Computed values

CdMnGe in P4/nmm, No. 129 was studied in MACE-MPA-0 (machine-learned potential), where its cell volume per atom equals 17.5 Å3/atom.

When TiNi3 (P63/mmc) is measured, the volume is 11.67 Å³/atom (diffraction). Within r2SCAN meta-GGA, TiNi3 in P21/m is found to have a cell volume per atom of 11.5 Å3/atom.

Within r2SCAN meta-GGA, GaIn$_3$AlN$_5$ in Imm2, No. 44 is found to have a cell volume per atom of 13.6 Å3/atom.

Within DFT (PBEsol), BaSr$_2$MgSb$_2$O in I4mm, No. 107 is found to have a cell volume per atom of 29.1 Å3/atom.